Calculated properties

At the r²SCAN level, the neutral iron vacancy in LaFeSi3 (space group I4mm) (relative to the pure elements, supercell of 25 atoms) shows an E_form of 1.36 eV.
According to HSE, La4PSb3 (space group Cmmm) has a calculated electronic band gap of 0.00 eV.
At the GGA-PBEsol level, SrIr2In2 (100) (space group I4/mmm) (4.5 Å thick film) shows an E_vac − EF of 3.79 eV.
According to MACE-MPA-0 (machine-learned potential), zinc substituting for niobium in 1T-niobium disulfide (space group P-3m1) (site fraction 1/9) (remark: doubtful: it includes the strain energy of another functional's geometry) has an energy of substitution of 2.48 eV.
According to GGA-PBEsol, Nb12TaMo3 (space group Amm2) has a D(E) averaged from about 0.4 eV below to about 0.4 eV above EF of 1.138 states/eV per atom and an enthalpy of mixing ΔH_mix from the I4/mmm end members Nb3Mo and Nb3Ta of -0.749 meV per atom.
According to GGA-PBEsol, LaPt3Au (space group Imm2) has a mean atomic volume of 19.2 Å3/atom.
At the HSE level, a neutral In interstitial in BaInTeO6 (space group P312) (27-atom cell, from the pure elements) (remark: doubtful: it includes the strain energy of another functional's geometry) shows an E_form of -8.81 eV.
According to r²SCAN, Fe13Ge3 (space group Pm-3m) has a D(E) averaged from about 0.4 eV below to about 0.4 eV above EF of 0.643 states/eV per atom, a spin polarization near the Fermi level of -43.52 % and a largest atomic spin magnetic moment of 2.873 Bohr magnetons.
According to GGA-PBEsol, V2MoB4 (space group Immm) has a frequency of the lowest Γ-point optical mode (negative values denote imaginary frequencies) of 221.2 1/cm.
According to GW (G0W0 from PBEsol), MgPb2S3 (space group P-3m1) has a calculated min. direct gap of 1.186 eV.
According to HSE, Cd3ZnSSe3 (space group Amm2) has a calculated largest eigenvalue gap in the neighborhood of the Fermi level of 1.755 eV and a calculated gap between the highest occupied and lowest unoccupied levels of 1.755 eV.
According to HSE, Pd2Au2Ag3 (100) (space group C2/m) (8.8 Å thick film) has a D(E) averaged from about 0.2 eV below to about 0.2 eV above EF of 0.172 states/eV per atom.
According to TM, ZrAgZn2 (110) (space group Fm-3m) (11.3 Å thick film) has an E_vac − EF of 4.33 eV.
According to rev-vdW-DF2, Cs2CaI4 (space group I4/mmm) has a hole effective mass mh* harmonically averaged over directions of 1.744 m₀.
At the r²SCAN level, Ca3Mg2Ag (space group P4/mmm) shows a D(E) averaged from about 0.4 eV below to about 0.4 eV above EF of 0.731 states/eV per atom.
At the r²SCAN level, iodine substituting for tellurium (next to 1 Cd and 3 Mg) in Mg3Cd3S4Te2 (space group P3m1) (site fraction 1/8) (remark: doubtful) shows an energy of substitution of 0.69 eV.
At the HSE level, a freestanding sheet of tungsten diselenide shows an ionization potential (IP) of 5.44 eV.
At the vdW-DF-cx level, strontium orthostannate (space group P42/ncm) shows a calculated largest eigenvalue gap in the neighborhood of the Fermi level of 2.966 eV and a calculated gap between the highest occupied and lowest unoccupied levels of 2.966 eV. Measurements on Sr2SnO4 (Cmce) find an optical gap of 4.6 eV (roughly, at an unstated temperature, by optical absorption).
At the HSE level, Co2NiCu2 (space group I4mm) shows a calculated electronic band gap of 0.00 eV.
At the PET-OMat-S (machine-learned potential) level, Sc3SiSe2 (space group Immm) shows a mean atomic volume of 20.6 Å3/atom.
At the optB86b-vdW level, a neutral arsenic-on-indium antisite (next to 6 As) in In3As2Sb (space group P-3m1) (relative to the pure elements, supercell of 24 atoms) (remark: doubtful: it includes the strain energy of another functional's geometry) shows an E_form of 0.38 eV.
At the HSE level, a neutral aluminum-on-titanium antisite in TiAl7 (space group Fm-3m) (cell size N_atoms = 32) shows a D(E) averaged from about 0.4 eV below to about 0.4 eV above EF of 0.461 states/eV per atom.
According to r²SCAN, Sc2Ta3C4 (space group C2/m) has a formation energy per atom of -0.85 eV atom⁻¹.
At the r²SCAN level, Ta5W3 (110) (space group P4/mmm) (6.8 Å thick film) shows a specific surface energy of 2.96 J/m².
According to PBEsol+DMFT, Co4Zn4Sn2SiGe (space group Imm2) has a largest local d moment surviving at long times in the paramagnet of 0.133 Bohr magnetons, a largest instantaneous d-shell magnetic moment of 1.327 Bohr magnetons and a ratio of the quasiparticle effective mass to the band mass of 1.283.
At the DFT-LDA level, aluminum substituting for tin (site 2 of 2) in Ti2Sn3Se10 (space group P-1) (site fraction 1/6) (remark: doubtful: it includes the strain energy of another functional's geometry) shows an energy of substitution of -1.01 eV.
According to HSE, Hf4NiGe (space group I422) has a calculated electronic band gap of 0.00 eV.
According to r²SCAN, K3OBr (101) (space group P4/mbm) (10.6 Å thick film) has an ionization potential (IP) of 1.57 eV.
According to GGA-PBEsol, Cu3AgP4Se4 (space group Pm) has a calculated electronic band gap of 0.00 eV.
According to r²SCAN, calcium substituting for palladium in L12 FePd3 (site fraction 1/24) has a cell length a of 3.888 Å, an average distance from the dopant site to its 12 nearest neighbors of 2.825 Å and a relative variation of the volume per atom of 2.099 %.
At the r2SCAN+D3(BJ) level, a freestanding sheet of sodium hexachlorozirconate (space group R-3) (thickness 1 layer) shows an electron affinity of 4.26 eV.
At the r2SCAN+rVV10 level, HfNbRh6 (space group P4/mmm) shows a D(E) averaged from about 0.4 eV below to about 0.4 eV above EF of 0.691 states/eV per atom.